According to LDA, niobium iron antimonide (space group #216) (external pressure of 3 GPa) has a theoretical direct band gap of 1.279 eV.

At the r²SCAN level, HfTiN (space group #31) shows a lowest Γ-point phonon frequency excluding acoustic modes (imaginary reported as negative) of 68.77 cm^-1.

According to PBEsol, antiperovskite Ni$_3$CdC has a mean atomic volume of 11.0 A^3/atom.

At the PBEsol level, GaBP$_2$ (space group #160) shows a bulk modulus B$_0$ of 111 GPa.

According to PBEsol, Ca2MgWO6 (space group Fm-3m) (remark: doubtful) has a hole effective mass (harmonic mean over directions) of 1.265 m_0.

At the r²SCAN level, YGaN2 (space group P-4m2) (-3% biaxial strain in the (001) plane, other dimensions held) shows a hole effective mass (harmonic mean over directions) of 1.257 m_0, an energy relative to the unstrained structure of 28.70 meV per atom and an average of the two in-plane principal stresses (tension taken as positive) of -10.65 GPa.

At the PET-OMAD-S (machine-learned potential) level, TaW (space group #129) shows a mean atomic volume of 16.6 A^3/atom.

According to r2SCAN+rVV10, L12 PtCu$_3$ has a theoretical band gap of 0.00 eV. As measured, PtCu3 (Pm-3m) has a band gap of 0 eV (ordered L1_2, metallic, no gap).

According to GW (G₀W₀@PBEsol), rock-salt barium monosulfide (space group #225) has a theoretical direct band gap of 3.524 eV. As measured, it has a smallest direct gap of 3.94 eV (NaCl type, single crystal, 2 K, direct gap at X point).

According to PBEsol, copper ((001) in-plane biaxial strain of -0.75%) has a 300 K lattice-scattering resistivity in the basal plane of 1.645 μΩ·cm, a phonon-limited resistivity along the c axis at 300 K of 1.640 μΩ·cm, an electron-phonon coupling parameter of 0.117 and a conduction-electron mean free path at 300 K of 40.88 nm. Measurements on unstrained Cu (Fm-3m) find a resistivity of 1.72 μΩ cm (OFHC copper) and an electron–phonon coupling constant of 0.13 (average over Fermi surface).

At the r²SCAN level, ZrTiGe (space group R3m) shows a ρ of 5.783 g/cm3, a nearest-neighbor distance averaged over all atoms of 2.561 angstrom, an a-axis length of 3.726 angstrom, a lattice parameter c of 15.17 angstrom and a mean bond length between the Ge site and its 6 nearest neighbours of 2.594 angstrom.

At the rev-vdW-DF2 level, ordered LiI$_{0.25}$Cl$_{0.75}$ (space group #221) (remark: doubtful: it includes the strain energy of another functional's geometry) shows an enthalpy of formation of -1.80 eV per atom.

According to PBEsol, Sr4SO3 (space group Pm-3m) has an enthalpy of formation of -2.46 eV per atom.

At the LDA level, Li (space group Im-3m) (+1.6% biaxial strain in the (001) plane, other dimensions held) shows a N(E) within ~0.2 eV of E$_F$ of 0.479 states/eV per atom, a mean carrier speed at the Fermi energy of 8.269 10⁵ m/s, a Drude ħω_p (rms average over x, y and z) of 6.781 eV, an in-plane Drude plasma frequency of 6.776 eV, a bare c-axis plasma frequency ω$_p$,c of 6.791 eV and a bulk resistivity × MFP, directional mean of 9.153 10⁻¹⁶ Ω m². Experiment gives unstrained Li (Im-3m) a plasma energy of 6.4 eV (by fitting optical data) and a plasma energy of 6.4 eV (Drude fit to optical data).

At the PBEsol level, Ta2GeSi3 (space group P4mm) shows a N(E) within ~0.2 eV of E$_F$ of 0.271 states/eV per atom, a G$_{VRH}$ of 140.6 GPa, a Hill-averaged Young's modulus of 336.4 GPa, a single-crystal elastic constant C11 of 276.5 GPa, a single-crystal elastic constant C12 of 154.1 GPa and a single-crystal elastic constant C13 of 99.29 GPa.

At the PBEsol level, TiNbCP (space group #123) shows a bulk modulus B$_0$ of 213 GPa.

According to PET-OMAD-S (machine-learned potential), hexagonal zinc monosulfide (external pressure of 7.5 GPa) (remark: without LO-TO splitting) has an ω$_{max}$(Γ) of 383 cm^-1. Experimentally, ZnS (F-43m) at ambient pressure has a highest zone-centre phonon of 277 cm⁻¹ (Raman scattering at room temperature).

At the PBEsol level, TaVN$_2$ (space group #187) shows an enthalpy of formation of -1.29 eV per atom.

According to PBE0@PBE, YSeF (space group R-3m) has a theoretical band gap of 4.52 eV.

According to PW91, Au2S (space group Pn-3m) (+2% biaxial strain in the (001) plane, other dimensions held) has an energy relative to the unstrained structure of 7.950 meV per atom and an average of the two in-plane principal stresses (tension taken as positive) of 2.490 GPa.

According to PBEsol, LiAg3Cl4 (space group Pm-3m) has a bulk modulus B$_0$ of 52 GPa.

At the PET-OMAD-S (machine-learned potential) level, In$_2$GaN$_3$ (space group #119) shows a G$_{VRH}$ of 61.64 GPa, a Hill-averaged Young's modulus of 161.9 GPa, a single-crystal elastic constant C11 of 245.9 GPa, a single-crystal elastic constant C12 of 64.05 GPa, a single-crystal elastic constant C13 of 121.3 GPa and a single-crystal elastic constant C33 of 193.9 GPa.

According to PET-OMAD-S (machine-learned potential), YHf$_2$B$_6$ (space group #166) has a S-wave velocity of the polycrystalline material of 4.600 km/s and a Debye temperature from elastic constants of 689.5 K.

At the r²SCAN level, AuAg$_2$Sn (space group #156) shows a theoretical band gap of 0.00 eV.